Computed values

| Formula | Symmetry | Case | Functional | Volume [Å³/atom] | experiment |
|---|---|---|---|---|---|
| Pt2B | P4/mmm | - | MS-B86bl | 13 | - |
| tetragonal Ti3NbCu2 | P4/mmm | under biaxial strain of +2.4% in the (100) plane | GGA-PBEsol | 15 | - |
| CuNiAl12 | R-3 | - | PET-MAD-S 1.6 (machine-learned potential) | 15 | - |
| cubic BaSrAgBi | F-43m | - | DFT-LDA | 32 | - |
| tetragonal Zr2MnPt9 | P4/mmm | - | HISS | 16 | - |
| monoclinic InAl2AsSb2 | Cm | - | DFT-LDA | 28 | - |
| GaAlAs2 | P-4m2 | - | PET-OMat-S+D3(BJ) (machine-learned potential) | 23 | - |
| orthorhombic La4RhAg3 | Pmm2 | under biaxial strain of -2.25% in the (100) plane | HSE06 hybrid DFT | 28 | - |
| orthorhombic Zr6AlCrO2 | Amm2 | under 8 GPa pressure | HSE06 hybrid DFT | 16 | - |
| rhombohedral Ca4Au4Si3Ge | R3 | - | HSE12s | 23 | - |
| monoclinic AuAg2Te2 | C2/m | under biaxial strain of +2.4% in the (010) plane | GGA-PBEsol | 24 | - |
| monoclinic Ba2SrHgO4 | P2/m | - | r2SCAN meta-GGA | 20 | - |
| tetragonal MnSn2 | I4/mcm | under biaxial strain of +1.2% in the (110) plane | PET-OMat-S (machine-learned potential) | 20 | unstrained MnSn2 (I4/mcm): volume 19.94 Å³/atom (157 K, diffraction) |
| Al2SeSCl2 | Pm | -1.2% uniaxial strain along [010] | r2SCAN+D4 | 24 | - |
| tetragonal Nb5V2 | I4/mmm | under biaxial strain of -2.4% in the (001) plane | SevenNet-l3i5 (machine-learned potential) | 17 | - |
| Zr3Ga4 | Immm | - | r2SCAN meta-GGA | 19 | - |